First-principles data

1. ilmenite-type MgGeO$_{3}$ (R$\bar{3}$, rhombohedral): a learned potential, Reuss's bound at 300 K, on a structure that the potential relaxed and DFT didn't bulk modulus in the Reuss approximation at 300 K computed with a machine-learned force field 184.3 GPa; vs measured: bulk modulus 180 GPa (single crystal, high-pressure single-crystal X-ray diffraction)
2. hexagonal YMnO$_{3}$ (P6$_{3}$cm, hexagonal): a learned potential, Reuss's bound at 300 K, on a structure that the potential relaxed and DFT didn't bulk modulus in the Reuss approximation at 300 K computed with a machine-learned force field 162.3 GPa
3. CoB (Pnma, orthorhombic): a learned potential, Reuss's bound at 300 K, on a structure that the potential relaxed and DFT didn't bulk modulus in the Reuss approximation at 300 K computed with a machine-learned force field 283.8 GPa
4. HfSi$_{2}$O$_{6}$ (C2/c, monoclinic): a learned potential, Reuss's bound at 300 K, on a structure that the potential relaxed and DFT didn't bulk modulus in the Reuss approximation at 300 K computed with a machine-learned force field 106.9 GPa